When the (100) surface of Mo16Ru19Ir18Zn27 in Amm2 is calculated with RPBE, the RPBE adsorption energy of C is 3.06 eV.
We ran r2SCAN+rVV10 on the (100) surface of RbYGeO4 in Pnma and found that its ionization potential (IP) is 4.34 eV.
When GeSi4H2Br in C2/m is calculated with r2SCAN+rVV10, the formation energy per atom is -0.09 eV/atom.
When Y2ScAlO6 in Cmc2_1 is calculated with r2SCAN+rVV10, the computed VBM–CBM gap is 4.95 eV.
When K4Bi3SbO12 in R-3 is calculated with r2SCAN meta-GGA, the formation energy per atom is -1.41 eV/atom.
When Tl3PO4 in P63 is calculated with r2SCAN+rVV10, the total magnetic moment per atom is 0.00 μB/atom.
When Zr13Hg6N8 in P-3m1 is calculated with GGA-PBEsol, the ρ is 9.69 g/cc, the energy relative to competing phases is 19 meV/atom and the electronic DOS g(E_F) is 0.35 per eV per atom.
When the (100) facet of GaCrO3 in C2/c is calculated with r2SCAN+U, the surface energy γ is 1.27 J m⁻².
When SrCuZnGaS4 in P3_1 is calculated with r2SCAN meta-GGA, the formation energy per atom is -1.18 eV/atom.
When Na2LiAgO2 in Ibam is calculated with r2SCAN meta-GGA, the r2SCAN electronic dielectric constant is 3.88.
When InReO4 in I4_1/a is calculated with r2SCAN meta-GGA, the V/N is 17.5 Å^3/atom.
When TlGa3F12 in R-3m is calculated with r2SCAN meta-GGA, the modulus of rigidity is 31 GPa and the modulus of elasticity is 79 GPa.
When a H interstitial defect (H_i) in LaCuAl3 in P2_1/m is calculated with r2SCAN meta-GGA, the single-atom hydrogen binding energy in the host is 0.94 eV, the relaxation volume Ω_rel of an interstitial hydrogen atom is -1.3 Å3 and the ΔM_tot of the cell on adding one H atom is 0.00 Bohr magnetons.
We ran r2SCAN+rVV10 on Ir3In3As4 in Im-3m and found that its computed VBM–CBM gap is 0.00 eV.
We ran r2SCAN+U on NbW2O8 in P2_12_12_1 and found that its B_0 is 164 GPa.
When K2Cu2PtS4 in C2/m is calculated with r2SCAN meta-GGA, the ρ is 4.89 g/cc, the energy relative to competing phases is 78 meV/atom and the cohesive energy E_c is 3.71 eV/atom.
When a H interstitial defect (H_i) in Hf3V11C12 in R-3 is calculated with r2SCAN meta-GGA, the single-atom hydrogen binding energy in the host is 0.28 eV, the relaxation volume Ω_rel of an interstitial hydrogen atom is 0.9 Å3 and the ΔM_tot of the cell on adding one H atom is 0.00 Bohr magnetons.
We ran r2SCAN meta-GGA on the (111) facet of IrCu in Fd-3m and found that its H2O adsorption energy (r2SCAN) is -0.62 eV.
We ran r2SCAN meta-GGA on cubic perovskite potassium metatantalate and found that its computed E_g^dir is 3.26 eV. In the lab, it shows a smallest direct gap of 4.15 eV (295 K, spectroscopic ellipsometry).
We ran r2SCAN meta-GGA on Sc2CoNi2Si in C2/m and found that its total magnetic moment per atom is 0.00 μB/atom.
We ran r2SCAN meta-GGA on the (001) facet of FeOCl-type titanium(III) oxide chloride in Pmmn and found that its ionization potential (IP) is 5.31 eV.
When the (100) facet of NiPtP6 in C2/m is calculated with r2SCAN meta-GGA, the surface energy γ is 0.80 J m⁻².
When Bi2Sc3SbO12 in P2/c is calculated with r2SCAN+rVV10, the total magnetic moment per atom is 0.00 μB/atom.
When Sr11CaGdBi11Cu12S36 in Pm is calculated with r2SCAN meta-GGA, the computed VBM–CBM gap is 1.33 eV.
We ran r2SCAN+DMFT at 600 K with U = 13 eV on Sr2NiNbO6 in I4/m (u: 13.0, double counting: following, kelvin: 600) and found that its share of the density of states projected onto magnetic ions at the poorer gap edge in dynamical mean-field theory (0 if there is no gap or a wide band sets it) is 0.00 %.
When the (100) facet of Mg2Ni2Ta2O9 in Pbcn is calculated with r2SCAN+U, the surface energy γ is 1.25 J m⁻².
We ran r2SCAN meta-GGA on TlCo3O6 in Cmcm and found that its total magnetic moment per atom is 0.00 μB/atom.
We ran r2SCAN meta-GGA on ordered WSe0.5S1.5 in Cmce and found that its V/N is 19.8 Å^3/atom.
We ran r2SCAN meta-GGA on the (113) facet of TlCaN in P4/nmm and found that its surface energy γ is 0.55 J m⁻².
When Cr7IrNb8O32 in P-1 is calculated with r2SCAN+U, the formation energy per atom is -2.65 eV/atom.
We ran the study of adsorption in BEEF-vdW (on RPBE's structures) on the (021) surface of C49 TiSi2 in Cmcm (slab: large) and found that its BEEF-vdW ensemble uncertainty in the Cl adsorption energy is 0.14 eV, its BEEF-vdW ensemble spread in ΔE_ads(OH) is 0.15 eV and its BEEF-vdW error estimate for the adsorption energy of Cl relative to that of OH is 0.09 eV.
We ran r2SCAN meta-GGA on Cr4GaB4 in Pmmn and found that its ρ is 6.62 g/cc, its energy relative to competing phases is 57 meV/atom, its cohesive energy E_c is 4.94 eV/atom and its electronic DOS g(E_F) is 0.43 per eV per atom.